Computed values

ZnSnO3 (R32), on the lattice of CdSnO3 by DFT-PBE → effective mass of electrons 0.12 m0
layered hexagonal AlN, +2.4% strain applied along the [0001] axis by MACE-MPA-0+D3(BJ) (machine-learned potential) → E_strain 3.740 meV atom⁻¹, uniaxial tensile stress (negative in compression) 5.021 GPa
tungsten gallium sulfide (W4GaS8) (F-43m) by DFT-PBE → lattice parameter a 9.810 Å, density ρ 7.468 g/cm³, mean nearest-neighbor separation 2.351 Å
WO2Cl2 (Pmc21), -1% strain applied along the [100] axis by PBE0@PBE → theoretical band gap 3.94 eV; vs lab value: unstrained WO2Cl2 (Cc): band gap 2.8 eV (UV-vis diffuse reflectance)